Calculated properties

Q: What does DFT (r2SCAN) give for Li2U3O7(PO4)2 in I41/amd (remark: without LO-TO splitting)?
A: The highest Γ-point phonon frequency is 1116 cm⁻¹.

Experiment gives BN (R3m) a highest zone-centre phonon of 1366 cm⁻¹ (rhombohedral, ABC stacking, powder, Raman spectroscopy).
Task: estimate the r2SCAN+rVV10 result for r-BN in R3m (remark: without LO-TO splitting).
Answer: highest Γ-point phonon frequency 1372 cm⁻¹

Task: estimate the r2SCAN+rVV10 result for BaAg2(CO3)2 in P-3 (remark: has imaginary modes; without LO-TO splitting).
Answer: highest Γ-point phonon frequency 1398 cm⁻¹

Q: What does DFT (r2SCAN) give for Ta4Ba5O15 in P-3m1 (remark: without LO-TO splitting)?
A: The highest Γ-point phonon frequency is 863 cm⁻¹.

Q: What does DFT (r2SCAN) give for SnNbP3O12 in R3c (remark: has imaginary modes; without LO-TO splitting)?
A: The highest Γ-point phonon frequency is 1288 cm⁻¹.

Task: estimate the DFT (r2SCAN) result for In5GaF8 in I-4 (remark: has imaginary modes; without LO-TO splitting).
Answer: highest Γ-point phonon frequency 612 cm⁻¹

Task: estimate the r2SCAN+rVV10 result for Sn2CuAs3 in Cc (remark: without LO-TO splitting).
Answer: highest Γ-point phonon frequency 241 cm⁻¹

Task: estimate the DFT (r2SCAN) result for BaCaPdO3 in C2/m (remark: without LO-TO splitting).
Answer: highest Γ-point phonon frequency 624 cm⁻¹

Task: estimate the r2SCAN+U result for UNiSr2O6 in P2_1/c (remark: without LO-TO splitting).
Answer: highest Γ-point phonon frequency 739 cm⁻¹

Q: What does DFT (r2SCAN) give for ScErS3 in Pnma (remark: without LO-TO splitting)?
A: The highest Γ-point phonon frequency is 362 cm⁻¹.

Task: estimate the DFT (r2SCAN) result for Ge2SiS6 in Ibam (remark: has imaginary modes; without LO-TO splitting).
Answer: highest Γ-point phonon frequency 599 cm⁻¹

Task: estimate the DFT (r2SCAN) result for double perovskite TiZnGd2O6 (remark: without LO-TO splitting).
Answer: highest Γ-point phonon frequency 689 cm⁻¹

Q: What does r2SCAN+rVV10 give for NiNb2Se2S4 in C2/m (remark: without LO-TO splitting)?
A: The highest Γ-point phonon frequency is 393 cm⁻¹.

Task: estimate the DFT (r2SCAN) result for PdNa2P2O7 in C2/c (remark: without LO-TO splitting).
Answer: highest Γ-point phonon frequency 1199 cm⁻¹

Task: estimate the DFT (r2SCAN) result for SnCuYS3 in Ama2 (remark: without LO-TO splitting).
Answer: highest Γ-point phonon frequency 300 cm⁻¹

Q: What does DFT (r2SCAN) give for TiLa2O5 in Pnma (remark: without LO-TO splitting)?
A: The highest Γ-point phonon frequency is 827 cm⁻¹.